formula; space group; case; method; remark; result; measured
In2Sb2Se3Te3; P1; 2D slab, 1 layer; HISS; doubtful; vacuum work function 5.7 eV; -
Ag2GeSiS4; Pmn21; (010) surface, 12.8 Å film; DFT-PBEsol; -; surface energy 0.2 J/m2; -
CaPt3PdB; P6/mmm; Au substituting for Pd, 1 in 6; hybrid DFT (HSE06); -; substitution energy E_sub -0.1 eV; -
Ta2MoPd; P4/mmm; iron incorporated on the molybdenum sublattice (FeMo), 1 in 8; PET-OMat-S (machine-learned potential); -; substitution energy E_sub 0.6 eV; -
CsCNSe; Pnma; (100) surface, 12.1 Å film; MACE-MPA-0 (machine-learned potential); -; surface energy 0.1 J/m2; -
Pd4Ni2Ge2Si; Amm2; neutral antisite palladium on the silicon sublattice (PdSi), 36-atom cell; HSEsol; -; electronic density of states near the Fermi level (within about 0.4 eV) 0.293 states/eV per atom; -
TiRuRhAl; F-43m; silicon incorporated on the aluminum sublattice (SiAl), 1 in 8; mBEEF; -; electronic density of states near the Fermi level (within about 0.4 eV) 0.392 states/eV per atom; -
Yb2Ni4SnPb; P4/mmm; -; hybrid DFT (HSE06); -; ΔE_f -0.1 eV atom⁻¹; -
Sn2PtS4Se2; -; neutral vacant selenium site (VSe) (next to 1 Pt and 2 Sn) in a sheet, 27-atom cell; rev-vdW-DF2; doubtful; CBM depth below vacuum 5.1 eV; -
Sr2Cu2BiSb; C2/m; -; DFT (r2SCAN); -; V/N 27 Å^3/atom; -
WMoSeTe3; P-6m2; vanadium incorporated on the tungsten sublattice (next to 6 Te), 1 in 6; PET-OMat-S (machine-learned potential); doubtful: it includes the strain energy of another functional's geometry; substitution energy E_sub -0.7 eV; -
Ca2MnSnSe4; P2/m; neutral vacant selenium site (VSe) (next to 3 Ca, 2 Mn and 1 Sn), 32-atom cell, from the pure elements; hybrid DFT (HSE06); -; E_f 3.8 eV; -
TlCuSe; P4/nmm; neutral vacant selenium site (VSe), 24-atom cell; B3LYP; -; "theoretical largest eigenvalue gap in the neighborhood of the Fermi level 1.021 eV; theoretical energy gap between occupied and unoccupied states 1.021 eV"; TlCuSe (P4/nmm): band gap = 0.56 eV (polycrystal, doped, Arrhenius fit of Hall carrier density)
Zn4In4PO9; Cm; close pair; hybrid DFT (HSE06); doubtful: it includes the strain energy of another functional's geometry; energy change ΔE on forming the pair from isolated defects -1.659 eV; -
bixbyite In2O3; Ia-3; As substituting for In (site 1 of 2), 1 in 16; DFT (r2SCAN); -; substitution energy E_sub 3.0 eV; -
Fe3Pd5; P4/mmm; -; HSEsol; -; theoretical bandgap energy 0.0 eV; -
YCo2Ga2(100) surface; I4/mmm; 4.0 Å film; v2-sregTM; -; vacuum work function 4.1 eV; -
TaIr4Al5; P4/mmm; (110) surface, 8.3 Å film; SCAN+rVV10; -; vacuum work function 5.0 eV; -
Sn3Ge3Se4Te2; Cm; As substituting for Te (next to 4 Ge and 2 Sn), 1 in 6; DFT (r2SCAN); doubtful; substitution energy E_sub 0.5 eV; -
Pb4SnS2Se3(010) surface; Cm; 4.2 Å film; DFT-PBEsol; -; VBM depth below vacuum 4.7 eV; -
Ga4AsSb3; Cm; neutral antimony self-interstitial (Sb_i), 32-atom cell; DFT (r2SCAN); -; theoretical energy gap between occupied and unoccupied states 0.000 eV; -
CdHg2Te3; F222; (110) surface, 7.5 Å film; DFT-PBEsol; -; electronic density of states near the Fermi level (within about 0.2 eV) 0.196 states/eV per atom; -
BaCrS2; P4/nmm; copper incorporated on the chromium sublattice (CuCr), 1 in 8; SCAN+rVV10; doubtful: it includes the strain energy of another functional's geometry; substitution energy E_sub 0.7 eV; -
Sc3PtGa2Al3; P-62m; (10-10) surface, 11.5 Å film; v2-sregTM; -; vacuum work function 3.8 eV; -
Ag2BiO3; Pc; -; hybrid DFT (HSE06); -; V/N 15 Å^3/atom; volume = 14.99 Å³/atom (diffraction)
Nb2Ni(100) surface; I4/mcm; 12.3 Å film; DFT (r2SCAN); -; "average nearest-neighbor distance 2.541 angstrom; extent of the slab's atomic coordinates along the surface normal 10.73 angstrom; minimum distance between any two atoms 2.428 angstrom"; -
Sc4SnGeN; Cmcm; -; DFT-PBEsol; -; V/N 19 Å^3/atom; -
MnCoGe(10-10) surface; P-62m; 10.5 Å film; DFT (r2SCAN); -; vacuum work function 4.2 eV; -
Fe2Pt2PdNi; Cm; -; SevenNet-l3i5 (machine-learned potential); -; bulk modulus B_0 191 GPa; -
TaNb5Cd4; Cmmm; -; MS-PBEl; doubtful: it includes the strain energy of another functional's geometry; ΔE_f 0.1 eV atom⁻¹; -
AgSnBi; F-43m; neutral Sn-on-Ag antisite, 24-atom cell; DFT-PBEsol; -; electronic density of states near the Fermi level (within about 0.4 eV) 0.351 states/eV per atom; -
Hf2VSnS8; P2/m; -; vdW-DF-C09; -; total magnetic moment per atom 0.1 Bohr magnetons per atom; -